DFT results

When Ge6TeSe3S2 (P1) (-1% biaxial strain in the (001) plane) is calculated with DFT-HSE06, the calculated smallest direct gap is 0.348 eV.
We ran DFT-PBEsol on triclinic LuSeO3F (No. 2) (-1.5% biaxial strain in the (001) plane) and found that its calculated smallest direct gap is 4.180 eV.
When tetragonal Mg3BN3 (No. 123) (-1% biaxial strain in the (001) plane) is calculated with HSE12s, the calculated smallest direct gap is 1.729 eV and the median energy of the optical transitions is 9.393 eV.
We ran WC on rhombohedral ordered Si0.2Ge0.8 (No. 166) (at 4.5 GPa) and found that its calculated smallest direct gap is 0.401 eV. When Si0.2Ge0.8 (hexagonal (lonsdaleite, 2H) random alloy, P63/mmc) is measured, the band gap is 0.57 eV (nanostructure, 4 K, photoluminescence).
We ran DFT (LDA) on rhombohedral LaAgO2 (No. 166) and found that its calculated smallest direct gap is 3.020 eV.
We ran evGW@r²SCAN on orthorhombic In6S2OSe6 (No. 44) and found that its calculated smallest direct gap is 2.558 eV.
We ran r²SCAN+D3(BJ) on C6H14O5 (C2) (at 6 GPa) and found that its calculated smallest direct gap is 6.782 eV.
We ran HSE06@PBE on MgZnSSe (R3m) and found that its calculated smallest direct gap is 2.985 eV.
We ran DFT (LDA) on cubic Xe (No. 229) (at 3 GPa) and found that its calculated smallest direct gap is 6.118 eV. In the lab, Xe (solid, Fm-3m) at ambient pressure shows a band gap of 9.33 eV.
We ran HSE12 on Al3GaO4 (C2) (+1% biaxial strain in the (001) plane) and found that its calculated smallest direct gap is 4.028 eV and its median energy of the optical transitions is 8.619 eV.
We ran DFT-HSE06 on monoclinic SnGaBa2As (No. 11) and found that its calculated smallest direct gap is 0.651 eV.
We ran DFT-HSE06 on monoclinic Au2AgK2FrP2 (No. 12) and found that its calculated smallest direct gap is 1.548 eV and its median energy of the optical transitions is 4.405 eV.
We ran DFT (LDA) on an isolated sheet of SnGeS2Se2 and found that its calculated smallest direct gap is 0.552 eV.
We ran DFT-PBEsol on monoclinic ZnHgCd2S4 (No. 6) and found that its calculated smallest direct gap is 0.706 eV.
We ran DFT-HSE06 on trigonal ordered Al0.25Ga0.75P (No. 156) and found that its calculated smallest direct gap is 2.346 eV.
We ran DFT-HSE06 on tetragonal AuCs2H5 (No. 107) and found that its calculated smallest direct gap is 2.337 eV and its hole mass (harmonic mean over directions) is 1.470 m_e.